Pt₂NiCu [P6̄m2]
functional: DFT (LDA)
average DOS within approximately ±0.2 eV of the Fermi level: 1.390 states/eV per atom
average Fermi velocity: 2.666 10⁵ m/s
spin polarization near the Fermi level: -66.02 %
maximum local spin moment: 0.824 μB

Al₂TeSe, 2D sheet
functional: DFT-r2SCAN
remark: doubtful
electron affinity χ: 3.57 eV

TeMoO6 [Cmcm]
functional: PET-MAD-S 1.6 (machine-learned potential)
lowest optical-branch frequency at the BZ center (negative for an imaginary mode): -218.1 cm^-1

NiAs-type molybdenum mononitride
functional: RPBE
average DOS within approximately ±0.2 eV of the Fermi level: 0.469 states/eV per atom
average Fermi velocity: 7.047 10⁵ m/s

Na2CoNiF6 [C2]
functional: DFT-r2SCAN
maximum local spin moment: 2.770 μB

Au₂PbP₂ [Cmcm]
functional: DFT-PBE
atomic volume: 21.6 Å³/atom
experiment: volume 20.64 Å³/atom (diffraction)

Sr5Cr5Si6 [Cm]
functional: DFT-PBEsol
E_form: 0.03 eV per atom

NiPd [Pm3̄m]
functional: DFT (LDA)
remark: doubtful
atomic volume: 12.2 Å³/atom

InAlN₂ [P3m1]
functional: DFT-PBE
theoretical energy band gap: 1.00 eV
experiment: Al0.5In0.5N (alloy, wurtzite, P63mc): optical gap 2.56 eV (film, sputtered on sapphire, degenerate n-type 10^20-10^21 cm-3, Burstein-Moss shifted)

AlBN₂ [R3m], +1% uniaxial strain along [0001], other dimensions held
functional: DFT-PBEsol
remark: doubtful
harmonic mean of the directional hole effective masses: 0.695 m₀

copper monotelluride [P6₃/mmc]
functional: revPBE
average DOS within approximately ±0.4 eV of the Fermi level: 0.406 states/eV per atom

WMoGeSi₃ [P4mm], +1.2% biaxial strain in the (001) plane
functional: PET-MAD-S 1.6 (machine-learned potential)
atomic volume: 14.0 Å³/atom